DFT results

We ran r²SCAN+U+rVV10 on KTiSn$_2$Cl$_8$ (space group P2/m) and found that its computed smallest direct band-gap energy E$_g$,dir is 1.72 eV and its bandgap calculated with spin–orbit coupling (SOC) is 1.68 eV.
We ran r²SCAN+U on double perovskite Pr$_2$CoTiO$_6$ (remark: 4f levels left out) and found that its computed smallest direct band-gap energy E$_g$,dir is 3.00 eV.
When Li3NpTi2S6 (space group P-1) is calculated with HSE06 hybrid DFT, the computed smallest direct band-gap energy E$_g$,dir is 0.78 eV.
When spinel ZnSc$_2$Se$_4$ is calculated with HSE06 hybrid DFT, the computed smallest direct band-gap energy E$_g$,dir is 1.01 eV, the bandgap calculated with spin–orbit coupling (SOC) is 0.85 eV and the computed smallest same-k valence-to-conduction gap with SOC is 0.85 eV. Experiment gives it a band gap of 1.35 eV (powder, diffuse reflectance).
We ran r²SCAN+U on Li$_4$Ti$_3$V$_5$O$_{16}$ (space group P1) and found that its computed smallest direct band-gap energy E$_g$,dir is 0.72 eV.
When C$_{13}$H$_{11}$NO (space group P-1) is calculated with HSE06 hybrid DFT, the computed smallest direct band-gap energy E$_g$,dir is 4.20 eV and the bandgap calculated with spin–orbit coupling (SOC) is 4.08 eV.
We ran HSE06 hybrid DFT on KC$_6$HO$_4$Cl$_2$·2H$_2$O (space group P2$_1$/c) and found that its computed smallest direct band-gap energy E$_g$,dir is 2.25 eV and its bandgap calculated with spin–orbit coupling (SOC) is 2.25 eV.
We ran HSE06 hybrid DFT on CrSe2 (space group P63/mmc) and found that its computed smallest direct band-gap energy E$_g$,dir is 0.67 eV. As measured, CrSe2 (1H (trigonal prismatic) monolayer, P63/mmc) has a band gap of 0.75 eV (monolayer, film, nanostructure, scanning tunneling spectroscopy).